DFT results

Formula	Space group	Case	Method	Remark	Result	experimental value
MgGeP2	P-4m2	-1.5% uniaxial strain along [100], other dimensions held	r²SCAN	-	mean distance to the nearest neighbour 2.380 Å; shortest distance from Mg to its first shell of neighbours 2.484 Å; longest distance from Mg to its first shell of neighbours 2.489 Å	-
D019 Al₃Ti	-	-	GGA-PBEsol	-	bulk modulus 110 GPa	Al3Ti (I4/mmm): bulk modulus 97 GPa (ultrasonic pulse echo)
ZrPt2SSe5	P3m1	+1.5% uniaxial strain along [0001]	HSE06+D3(BJ)	-	volume 20 Å³/atom	-
Co₂DyTi₂	I4/mmm	+1.5% uniaxial strain along [100]	GGA-PBEsol	-	net moment 1.0 μB/atom	-
C₃Si₂Ti	P3m1	-	vdW-DF-cx	doubtful	mean electron mass 1.03 m_e	-
AsZr₂	I4/mmm	-2% uniaxial strain along [001]	GGA-PBEsol	-	density of states within about 0.2 eV of the Fermi level 0.591 states/eV per atom; energy relative to the unstrained cell 5.367 meV/atom; uniaxial stress, positive in tension -4.793 GPa	-
ZrAuCl6	P-1	-	r2SCAN+D3(BJ)	-	energy of formation -1.4 eV/atom	-
WC-type MoN	P-6m2	+2.25% shear strain between [1-100] and [11-20]	r²SCAN	-	density of states within about 0.2 eV of the Fermi level 0.535 states/eV per atom; mean Fermi velocity 6.426 10⁵ m/s; energy relative to the unstrained cell 3.682 meV/atom; shear stress 5.227 GPa	-